[DFT-PBEsol] monoclinic Pd₃LiAg₂O₆ in No. 10: lowest optical phonon at the zone centre (negative if imaginary) = 98.72 cm⁻¹
[PET-MAD-S 1.6 (machine-learned potential)] tetragonal Ga₅P₂AsSb₂ in No. 119: shear modulus (Hill average) = 38.65 GPa, Young's modulus (Hill average) = 95.97 GPa, elastic constant C11 = 120.1 GPa, elastic constant C12 = 22.08 GPa, elastic constant C13 = 43.63 GPa, elastic constant C33 = 98.32 GPa
[hybrid DFT (HSE06)] tetragonal HfIr₂B₂ in No. 139: elastic constant C33 = 489.2 GPa, elastic constant C44 = 172.0 GPa, Poisson's ratio (Hill average) = 0.258, longitudinal speed of sound in a polycrystal = 5.717 km/s, transverse speed of sound in a polycrystal = 3.266 km/s, elastic Debye temperature = 469.0 K
[DFT-PBEsol] ε-Au₃In, +1.5% (001) biaxial strain, out-of-plane dimension fixed (remark: without LO-TO splitting): top optical phonon = 144 cm⁻¹
[PBEsol+SOC] trigonal SrCrF₆ in No. 149: net moment = 0.2 μB per atom
[DFT (r2SCAN)] monoclinic KMgCuSe₂ in No. 13, 4 GPa: mean electronic relative permittivity = 5.000, long-wavelength refractive index (mean over directions) = 2.236
[OFR2] hexagonal Ti₂Si₃ in No. 194: volume = 16 Å³ per atom
[mBJ] La3YO8 in Cm: hole mass (harmonic mean over directions) = 1.686 m_e
[DFT (r2SCAN)] cubic GaB₃N₄ in No. 215: energy of formation = -0.8 eV per atom
[HSE12s] hexagonal Ti₆Zn₂C in No. 189: density of states within about 0.2 eV of the Fermi level = 0.672 states/eV per atom
[DFT (r2SCAN)] ferruccite (NaBF4) in Cmcm, at 1.5 GPa: computed band gap = 9.3 eV
[PET-OMAD-S (machine-learned potential)] hexagonal CaAuAs in No. 186, lattice parameters set to CaAuSb values (remark: without LO-TO splitting): top optical phonon = 202 cm⁻¹
[DFT-PBEsol] Nb2VAu in P4/mmm: elastic Debye temperature = 252.4 K
[MACE-MPA-0 (machine-learned potential)] orthorhombic dicopper tin trisulfide in No. 44, +2% isotropic strain within the (001) plane: volume = 21 Å³ per atom [experiment: unstrained Cu2SnS3 (Cc): volume = 20.06 Å³/atom (293 K, diffraction)]
[MACE-MPA-0 (machine-learned potential)] tetragonal K₂BeO₂ in No. 139: bulk modulus = 31 GPa
[DFT-PBEsol] BaIrSiO6 in P312 (remark: doubtful): energy of formation = -1.9 eV per atom
[EAM (force field)] tetragonal FeCo₂Pd in No. 99: shear modulus (Hill average) = 51.25 GPa, Young's modulus (Hill average) = 139.9 GPa, elastic constant C11 = 249.6 GPa, elastic constant C12 = 114.4 GPa, elastic constant C13 = 162.9 GPa, elastic constant C33 = 179.9 GPa
[hybrid DFT (HSE06)] tetragonal Mo₄Ag in No. 87 (remark: doubtful: it includes the strain energy of another functional's geometry): energy of formation = 0.5 eV per atom
[WC] LaHg3Al in I4mm, +0.5% biaxial strain in the (001) plane: computed band gap = 0.0 eV
[DFT-PBEsol] tetragonal La₂AuSb in No. 123: lowest optical phonon at the zone centre (negative if imaginary) = 21.94 cm⁻¹
[BEEF-vdW] orthorhombic IrGaAl₂ in No. 63: volume = 16 Å³ per atom
[SCAN+rVV10] rhombohedral FrLuSe₂ in No. 166: computed band gap = 2.0 eV
[HSE06+BSE] monoclinic MgHgO₂ in No. 15: binding energy of the lowest direct exciton = 0.502 eV, refractive index at 589 nm with excitons = 2.398
[DFT (r2SCAN)] cubic TaRhSn in No. 216, +4.5% isotropic strain within the (001) plane: volume = 20 Å³ per atom